First-principles data

Bi2Sb2SeTe5, 2D sheet, +3% uniaxial strain along a shortest lattice vector; PBE+D3(BJ); CBM depth below vacuum: 4.6 eV
HfZr2N3 [P-3m1, #164]; WC; average DOS within approximately ±0.2 eV of the Fermi level: 0.302 states/eV per atom
layered hexagonal aluminum nitride, -2.4% uniaxial strain along [0001]; DFT (PBE); minimum optical phonon frequency ω_min at the Γ point (imaginary modes negative): 335.2 cm^-1; orientationally averaged electronic relative permittivity εr,∞: 4.631; isotropically averaged refractive index n(λ → ∞): 2.152; optical birefringence (extraordinary minus ordinary): 0.079; vs observed: unstrained AlN (P63mc): electronic permittivity 4.6, refractive index 2.15 (infrared)
PtNi7Si8 [Cm, #8], at 5 GPa; DFT (PBE); maximum distance from Si to its first-shell neighbors: 2.777 Å; change in cell volume: -2.756 %
TaWS4 [P-6m2, #187]; rev-vdW-DF2; minimum optical phonon frequency ω_min at the Γ point (imaginary modes negative): 19.96 cm^-1
cubic SrZrO3 [Pm-3m], at 4.5 GPa; DFT (PBEsol); polycrystalline shear modulus in the Voigt-Reuss-Hill approximation: 100.0 GPa; Young's modulus E in the Hill approximation: 254.0 GPa; c11: 382.8 GPa; c12: 84.41 GPa; c44: 76.16 GPa; vs observed: SrZrO3 (perovskite, Pnma) at ambient pressure: Young's modulus 170 GPa
Zr2CN [Pmmn]; DFT (PBEsol); average volume per atom: 12 Å^3/atom
h-boron nitride [P63/mmc, #194], +1.5% biaxial strain in the (0001) plane; DFT-LDA (remark: without LO-TO splitting); highest phonon wavenumber at q = 0 (without LO–TO splitting): 1312 cm^-1; vs observed: unstrained BN (hexagonal layered (h-BN), P63/mmc): highest zone-centre phonon 1365 cm⁻¹ (powder, Raman spectroscopy)
ZrFeSi2 [Immm, #71]; DFT (PBE); maximum local spin moment: 0.180 μB
NbW6 [Fmmm, #69], -1% uniaxial strain along [001]; DFT (PBE); lattice constant a: 3.207 Å; length of lattice vector b: 4.540 Å; lattice constant c: 31.39 Å; ρ_calc: 17.38 g/cm^3; avg. NN distance rNN: 2.740 Å; minimum first-shell distance around W: 2.731 Å
LiF (lithium fluoride) [Fm-3m, #225]; DFT-LDA; orientationally averaged electronic relative permittivity εr,∞: 2.114; isotropically averaged refractive index n(λ → ∞): 1.454; optical birefringence (extraordinary minus ordinary): 0.000; vs observed: electronic permittivity 1.93 (290 K), refractive index 1.392 (single crystal, visible)
Ta3NbC2N2 [P3m1, #156]; DFT (PBE); heat of formation: -0.4 eV/atom
Hf3SnO8 [P-1, #2]; MACE-MPA-0 (machine-learned potential); heat of formation: -3.2 eV/atom
K2NiFeF7 [Imma, #74]; r2SCAN meta-GGA; magnetization M: 0.3 μ_B/atom
LiLaCu4Ge4 [P4mm, #99]; r2SCAN meta-GGA; average DOS within approximately ±0.2 eV of the Fermi level: 0.396 states/eV per atom
B3 aluminum arsenide; DFT (PBEsol); hole effective mass (harmonic mean over directions): 0.218 m_0